{"compound": "NiAs-type NiTe", "space_group": "P63/mmc, no. 194", "system": "(0001) in-plane biaxial strain of -1%", "method": "PBE", "mean density of states in a window of roughly ±0.2 eV centred on EF [states/eV per atom]": 0.593, "average electron speed at the Fermi level [10⁵ m/s]": 4.936}
{"compound": "W2CsN6", "space_group": "Fd-3m, no. 227", "method": "PET-MAD-S 1.6 (machine-learned potential)", "G_VRH [GPa]": 18.46, "isotropic Young's modulus in the Voigt–Reuss–Hill (VRH) scheme [GPa]": 52.05, "elastic tensor component C11 [GPa]": 110.2, "elastic tensor component C12 [GPa]": 88.83, "elastic tensor component C44 [GPa]": 26.66}
{"compound": "NbTaLi2O6", "space_group": "R3, no. 146", "system": "+2% biaxial (0001) strain at constant perpendicular cell length", "method": "PBE", "harmonic mean of the directional hole effective masses [m_e]": 2.012, "energy relative to the unstrained structure [meV/atom]": 5.746, "average in-plane normal stress (+ tensile, − compressive) [GPa]": 4.447}
{"compound": "half-Heusler MgCuBi", "space_group": "F-43m", "system": "+2.25% biaxial strain in the (110) plane, other dimensions held", "method": "revPBE", "calculated E_gap [eV]": 0.0}
{"compound": "VKSO6", "space_group": "P212121, no. 19", "system": "[100]–[010] shear strain: +3.6%", "method": "LDA", "average nearest-neighbor distance ⟨dNN⟩ [Å]": 1.658, "shortest V nearest-neighbour distance [Å]": 1.593, "maximum first-shell bond length around vanadium [Å]": 1.789}
{"compound": "ordered W0.5Mo0.5Se2", "system": "2D sheet, uniaxially strained by +2.4% along a shortest lattice vector", "method": "PW91", "VBM depth below vacuum [eV]": 5.3}
{"compound": "SnVTe4", "space_group": "P2/m, no. 10", "system": "[100]–[010] shear strain: +1.5%", "method": "rVV10", "average nearest-neighbor distance ⟨dNN⟩ [Å]": 2.789, "shortest V nearest-neighbour distance [Å]": 2.724, "maximum first-shell bond length around vanadium [Å]": 2.764}
{"compound": "YNi2B2C", "space_group": "I4/mmm", "method": "AM05", "volume per atom [Å3/atom]": 11}
{"compound": "ZB InP", "system": "+2% axial strain in the [111] direction", "method": "PBEsol", "wavenumber of the lowest-lying optical phonon at the Brillouin zone centre (negative if imaginary) [1/cm]": 287.5}
{"compound": "Na2Tl2PBr", "space_group": "P4mm, no. 99", "system": "keeping the Cs2Na2PBr lattice", "method": "GW (G0W0 from PBE)", "calculated min. direct gap [eV]": 0.911}
{"compound": "SrPbSn2O6", "space_group": "P4/mmm", "method": "r2SCAN", "remark": "without LO-TO splitting", "ω_max(Γ) [1/cm]": 755}
{"compound": "Li2NbPO6", "space_group": "R3", "method": "HSE06@PBE", "calculated min. direct gap [eV]": 5.228}
{"compound": "Mo2WNbSe8", "space_group": "P3m1, no. 156", "system": "at p = 4 GPa", "method": "PBE+D3(BJ)", "a-axis length [Å]": 3.266, "lattice constant c [Å]": 24.44, "ρ_calc [g/cm³]": 8.091, "average nearest-neighbor distance ⟨dNN⟩ [Å]": 2.527, "shortest Se nearest-neighbour distance [Å]": 2.515, "maximum first-shell bond length around selenium [Å]": 2.554}
{"compound": "CoCs2Se2", "space_group": "Ibam, no. 72", "system": "(100) in-plane biaxial strain of +1.6%", "method": "PBEsol", "remark": "not the ground state", "calculated E_gap [eV]": 0.0}
{"compound": "D023 InPd3", "system": "relaxed from I4/mmm polymorph 1", "method": "PET-OMAD-S (machine-learned potential)", "volume per atom [Å3/atom]": 16}
{"compound": "Zn6HfSrGe3", "space_group": "P-6, no. 174", "method": "PET-OMat-S (machine-learned potential)", "B0 [GPa]": 70}
{"compound": "Hf2Zr3O10", "space_group": "R-3m", "method": "PBEsol", "volume per atom [Å3/atom]": 11}
{"compound": "Pt5Pd4Fe2Mn", "space_group": "Pmm2, no. 25", "method": "SevenNet-l3i5 (machine-learned potential)", "wavenumber of the lowest-lying optical phonon at the Brillouin zone centre (negative if imaginary) [1/cm]": 60.38}
{"compound": "HfSSe", "system": "2D sheet", "method": "HSE06@PBE", "calculated min. direct gap [eV]": 2.575}
{"compound": "wurtzite MgO", "system": "(0001) in-plane biaxial strain of +2.25%", "method": "PBEsol", "remark": "doubtful: it relaxed to a cell whose proportions differ from the given one's by over 8%", "wavenumber of the lowest-lying optical phonon at the Brillouin zone centre (negative if imaginary) [1/cm]": 257.6, "average ε∞": 3.031, "static refractive index n(0) averaged over directions": 1.741, "double refraction (ne − no)": 0.037, "expt.": "unstrained MgO (Fm-3m): electronic permittivity = 2.95 (square of refractive index), refractive index = 1.736 (visible spectrum)"}
{"compound": "CuAu-ordered GaP0.5As0.5", "method": "PBE+D3(BJ)", "elastic-constant Debye temperature TD [K]": 375.7}
{"compound": "CoPt2MnB2", "space_group": "Cm, no. 8", "system": "(001) in-plane biaxial strain of +1.2%", "method": "SevenNet-l3i5 (machine-learned potential)", "energy relative to the unstrained structure [meV/atom]": 3.183, "average in-plane normal stress (+ tensile, − compressive) [GPa]": 3.728}
{"compound": "B-Nb2O5", "space_group": "C2/c, no. 15", "method": "BLYP", "E_f [eV per atom]": -2.9, "expt.": "Nb2O5 (high-temperature form, P2/m): formation enthalpy = -454 kcal/mol (298 K)"}
{"compound": "BeMn2Co5C2", "space_group": "P4/mbm", "method": "PBE", "a-axis length [Å]": 8.360, "lattice constant c [Å]": 2.707}
{"compound": "GaTe", "system": "2D sheet, in-plane uniaxial ε = +3%, ⊥ shortest lattice translation", "method": "PBE", "VBM depth below vacuum [eV]": 5.3}
{"compound": "ordered Sr0.5Ca0.5S", "space_group": "P4/mmm, no. 123", "method": "PET-OMat-S (machine-learned potential)", "G_VRH [GPa]": 35.13, "isotropic Young's modulus in the Voigt–Reuss–Hill (VRH) scheme [GPa]": 85.43, "elastic tensor component C11 [GPa]": 94.56, "elastic tensor component C12 [GPa]": 36.74, "elastic tensor component C13 [GPa]": 18.95, "elastic tensor component C33 [GPa]": 112.9}
{"compound": "WMo", "space_group": "Cmmm", "method": "WC", "volume per atom [Å3/atom]": 16}
{"compound": "Mn2PCl", "space_group": "P3m1, no. 156", "system": "AFM stacking of FM (0001) layers", "method": "PW91", "remark": "doubtful: it includes the strain energy of another functional's geometry", "energy relative to the FM-initialized state [meV per Mn atom]": 143.2}
{"compound": "CdCl2", "space_group": "R-3m, no. 166", "method": "r2SCAN+D3(BJ)", "E_f [eV per atom]": -1.4, "expt.": "formation enthalpy = -391.5 kJ/mol, or -1.353 eV/atom (298 K)"}
{"compound": "CaF2", "space_group": "Fm-3m", "system": "+1% biaxial strain in the (001) plane", "method": "PBEsol", "calculated min. direct gap [eV]": 7.303, "expt.": "unstrained CaF2 (Fm-3m): smallest direct gap = 12.1 eV (far-UV reflectance)"}
{"compound": "GeTiO4", "space_group": "Cmmm, no. 65", "method": "r2SCAN", "transverse acoustic velocity vT in polycrystalline form [km/s]": 5.086, "elastic-constant Debye temperature TD [K]": 784.8}
{"compound": "SnAs2Se4", "system": "2D sheet", "method": "HSE06", "remark": "doubtful: the step to a band edge, which was taken from another method's bands, may not hold here", "calculated min. direct gap [eV]": 0.411}